DFT results

With DFT (PBEsol), we obtain for a Cl-for-C substitution (next to 3 Hf and 3 Zr) in Zr2Hf3C2N3 (space group #8) (substitution level 1/6) a N(E) within ~0.4 eV of EF of 0.266 states/eV per atom.

Calculations on an Ag-for-Pd substitution in Pd2BaP (space group #141) (substitution level 1/16) with DFT (PBEsol) yield a N(E) within ~0.4 eV of EF of 0.353 states/eV per atom.

Calculations on the ordered Mg0.25Cd0.25Hg0.5Te(11-20) surface (space group #160) (6.9 Å thick film) with hybrid DFT (HSE06) yield an average nearest-neighbour interatomic distance of 2.773 angstrom, a distance between the top and bottom atomic planes of the slab of 5.038 angstrom and a shortest nearest-neighbor distance of 2.730 angstrom.

With r²SCAN+rVV10, we obtain for a Ga-for-Pt substitution (next to 4 Cu and 8 Pt) in CuPt6W (space group #123) (substitution level 1/24) a substitution energy of -1.11 eV.

With r²SCAN+D3(BJ)-ATM, we obtain for Ca substituting for Bi (site 2 of 2) in Bi3Se4 (space group R-3m) (1 in 12) a substitution energy of -4.06 eV.

Calculations on ordered Mg0.5Zn0.5GaAlO4 (space group #44) with B3PW91 yield a calculated band gap Eg of 5.63 eV.

With DFT-LDA, we obtain for the (010) surface of GaAl4As2Sb3 (space group Cm) (6.3 Å film) an ionization potential of 5.07 eV.

Calculations on a S-for-Te substitution in V3Te2 (space group #139) (substitution level 1/10) with HSE06+D3(BJ) yield a N(E) within ~0.4 eV of EF of 0.539 states/eV per atom.

With DFT (r2SCAN), we obtain for Ca3CuIn3Si2 (space group P-62m) a unit-cell parameter a of 7.263 angstrom, a c of 4.414 angstrom, a density of 4.812 g/cm^3, an average nearest-neighbour interatomic distance of 2.874 angstrom and a shortest nearest-neighbor distance of 2.793 angstrom.

With DFT (PBEsol), we obtain for a Sn-for-Ga substitution (site 1 of 3) in Ga4PdRh3La2 (space group #21) (substitution level 1/12) a c of 10.27 angstrom, a mean distance between the dopant and its 4 nearest neighbours of 2.638 angstrom and a change in average atomic volume of 1.230 %.

With DFT (PBEsol), we obtain for Ag2HgO4 (space group I41/a) a calculated band gap Eg of 0.71 eV.

With HLE17, we obtain for a Zn-for-Cd substitution (site 1 of 5) in ordered CdS0.2Se0.8 (space group #8) (substitution level 1/15) a calculated largest eigenvalue gap in the neighborhood of the Fermi level of 1.611 eV and a calculated E_LUMO − E_HOMO of 1.611 eV.

Calculations on a Ni-for-Mo substitution in MoLa2O6 (space group #142) (substitution level 1/4) with r²SCAN0 yield a calculated largest eigenvalue gap in the neighborhood of the Fermi level of 2.312 eV and a calculated E_LUMO − E_HOMO of 2.230 eV. In the lab, MoLa2O6 (I41/acd) shows an optical gap of 3.65 eV (at an unstated temperature, by reflection spectroscopy, on a powder).

With DFT (PBEsol), we obtain for a Cu-for-Ni substitution (site 1 of 2) in Ni3Pt5Fe2 (space group #123) (8.33% Cu-doped) a N(E) within ~0.4 eV of EF of 1.244 states/eV per atom, a spin polarization ratio near the Fermi energy of -25.19 %, a M_tot per cell of 36.33 Bohr magnetons and a largest on-site spin moment of 2.912 Bohr magnetons.

Calculations on the SnInSb(11-20) surface (space group #156) (6.4 Å thick film) with DFT (PBEsol) yield a calculated band gap Eg of 0.00 eV.

Calculations on the neutral H interstitial in Al2Y3 (space group #127) (simulation box of 30 atoms) with hybrid DFT (HSE06) yield a N(E) within ~0.4 eV of EF of 0.742 states/eV per atom.

Calculations on GaAlPdLaGe (space group #5) with SevenNet-0 (machine-learned potential) yield an average volume per atom of 20.1 Å^3/atom.

Calculations on the ordered Ga0.75Al0.25P0.25As0.75(11-20) surface (space group #156) (7.9 Å thick film) with HISS+SOC yield an ionization potential of 5.96 eV.

With HSE06+D3, we obtain for a free-standing 2D crystal of TiS2 (space group #186) (5-layer-thick film) a calculated band gap Eg of 0.49 eV. Experiment gives TiS2 (P-3m1) a band gap of 1.0 eV (film, 1 layer, ARPES).

Calculations on a Mg-for-Al substitution (next to 8 Al and 4 Rh) in Al5Rh2 (space group #194) (substitution level 1/20) with DFT (PBEsol) yield a substitution energy of 0.54 eV.

With optPBE-vdW, we obtain for the RbSb2Se4(001) surface (space group #2) (9.3 Å thick film) an ionization potential of 5.25 eV.

With DFT (PBEsol), we obtain for a neutral Sn-on-In antisite in SnInNi3S2 (space group #166) (simulation box of 28 atoms) a N(E) within ~0.4 eV of EF of 0.502 states/eV per atom.

With hybrid DFT (HSE06), we obtain for MgZn3Ga2P2N8 (space group P1) an average distance from Zn to its 4 nearest neighbors of 2.030 angstrom.

With DFT (r2SCAN), we obtain for a neutral Se-site vacancy in CrCsSe2 (space group #166) (simulation box of 52 atoms) a M_tot per cell of 41 Bohr magnetons and a largest on-site spin moment of 3.493 Bohr magnetons.